DFT results

When TlCuThSe$_{3}$ (space group Cmcm, #63) is calculated with r2SCAN, the net magnetization is 0.00 μB/atom.
We ran r²SCANh on K2CuSb (space group Cmcm) and found that its cell volume per atom is 32.5 Å3/atom.
We ran r²SCAN+rVV10 on Sc$_{4}$P$_{3}$Te (space group R$\bar{3}$m, #166) and found that its specific surface energy of the easiest face in its most favourable termination is 0.88 J/m² and its Φ (lowest-energy face, lowest-energy termination) is 3.75 eV.
When the (104) surface of KCd2Sb2 (space group I4/mmm) is calculated with r²SCAN+rVV10, the E$_{surf}$ is 0.35 J/m².
When BaInAlTe$_{4}$ (space group P4/nbm, #125) is calculated with r²SCAN+rVV10, the bulk modulus B$_{0}$ is 24 GPa.
We ran r2SCAN on the (11$\bar{1}$) Sc$_{2}$WC$_{2}$ surface (space group C2/c, #15) and found that its work function φ is 3.65 eV.
We ran r²SCAN+U on Ba7Ca2Mn3V2O20 (space group R-3m) and found that its bulk modulus B$_{0}$ is 96 GPa.
We ran r2SCAN on Ca$_{16}$Al$_{24}$Cr$_{3}$O$_{60}$(SO$_{4}$) (space group I$\bar{4}$, #82) and found that its density ρ is 2.60 g/cm3, its formation energy ΔE$_{cp}$ relative to the most competing phases is 21 meV/atom and its cohesive energy (E$_{coh}$) is 6.03 eV per atom.
When ordered Mg$_{0.2}$Zn$_{0.8}$S (space group P3m1, #156) is calculated with r²SCAN, averaged at 300 K, over all directions, the mean hole effective mass m$_{h}$* is 1.40 m₀.
When orthorhombic SiCH4Br (space group Pbca, #61) is calculated with HSEsol, the cell volume per atom is 14.8 Å3/atom. Experiment gives SiCH4Br (Pbca) a volume of 14.41 Å³/atom (195 K, diffraction).
We ran the study of adsorption in HSE06 (starting from r²SCAN's structures) on the (130) Ti$_{4}$BN$_{2}$ surface (space group Cmcm, #63) and found that its hybrid-DFT (HSE06) adsorption energy for *Cl is -2.948 eV.
When the (103) ZnIn$_{2}$SnAs$_{4}$ surface (space group I$\bar{4}$2m, #121) is calculated with r²SCAN+rVV10, the E$_{surf}$ is 0.82 J/m².
When the (101) Sc$_{3}$HgS surface (space group Pnma, #62) is calculated with r²SCAN+rVV10, the work function φ is 3.28 eV.
When La$_{4}$ZnTe$_{3}$ (space group Cmmm, #65) (slab: large) is calculated with r2SCAN (remark: −2.85 eV on another face), the r²SCAN adsorption energy of S is -3.13 eV.
When Au4Tl3Sn4 (space group Immm) is calculated with r2SCAN, the bulk modulus B$_{0}$ is 56 GPa.
When nickel metavanadate (space group P$\bar{1}$, #2) is calculated with r²SCAN+U, the E$_{f}$(V_O) at the surface is 1.99 eV.
We ran r2SCAN on CaCu$_{2}$Sn$_{2}$ (space group P4/nmm, #129) and found that its net magnetization is 0.00 μB/atom.
We ran r2SCAN on the (011) calcium orthogermanate surface (space group Pbam, #55) and found that its E$_{surf}$ is 0.87 J/m².
When Tc$_{5}$Si$_{3}$ (space group I4/mcm, #140) is calculated with r2SCAN, the formation energy per atom is -0.43 eV per atom.
We ran r2SCAN on the (001) K$_{2}$NaFeO$_{3}$ surface (space group Cmme, #67) and found that its E$_{surf}$ is 0.78 J/m².
When the (0001) As$_{3}$TeSe$_{2}$ surface (space group P$\bar{3}$m1, #164) is calculated with rev-vdW-DF2, the work function φ is 4.47 eV.
When NaBa$_{3}$In (space group Cmcm, #63) is calculated with r²SCAN+rVV10, the density ρ is 3.98 g/cm3, the formation energy ΔE$_{cp}$ relative to the most competing phases is 50 meV/atom, the cohesive energy (E$_{coh}$) is 2.33 eV per atom and the N(E$_{F}$) is 0.72 per eV per atom.
We ran HSE06 on scheelite-type silver perrhenate and found that its theoretical VBM–CBM gap is 3.59 eV.
When Er2Hf2O7 (space group Fd-3m) is calculated with HSE06 (remark: 4f levels left out), the theoretical VBM–CBM gap is 4.48 eV.
We ran RPBE on HfNb2Mo (space group Immm) and found that its DFT (RPBE) adsorption energy for H* is -0.95 eV.
We ran r²SCAN+rVV10 on quartz-type aluminium arsenate and found that its formation energy per atom is -2.21 eV per atom. When it is measured, the formation enthalpy is -1431.1 kJ/mol, or -2.4721 eV/atom (298.15 K).
We ran r²SCAN+rVV10 on NiVTe$_{2}$ (space group P$\bar{3}$m1, #164) (elements: metals) and found that its minimum anti-site pair energy is -0.11 eV.
When the (103) Zr$_{4}$CoAg surface (space group P4/mmm, #123) is calculated with r2SCAN, the E$_{surf}$ is 1.69 J/m².
We ran r2SCAN on Tb$_{2}$FeSi$_{2}$ (space group C2/m, #12) and found that its shear modulus G is 65 GPa and its modulus of elasticity is 157 GPa.
When interstitial As in CdO (space group Fm-3m) is calculated with the study of a defect (r²SCAN, against HSE06's band edges), the ΔH$_{f}$ of the defect at E$_{F}$ = E$_{VBM}$ + E$_{g}$/2 in its most favorable growth limit is 0.18 eV and the midgap interstitial formation energy E$_{form}$ relative to the elemental phase is 0.01 eV.
When the (100) surface of SiTeS (space group P21/c) is calculated with the study of adsorption in HSE06+D4 (starting from r²SCAN+rVV10's structures), the CO adsorption energy (HSE06+D4) is -0.12 eV.
When the (310) Magnéli phase trivanadium pentoxide surface (space group P2/c, #13) (on: cation) is calculated with r²SCAN+U (remark: with the H2O split), the E$_{ads}$ (H$_{2}$O, metal/metalloid ion site) is -1.69 eV and the ΔΔE_ads(CO − H$_{2}$O) at a metal/metalloid ion site is 0.66 eV.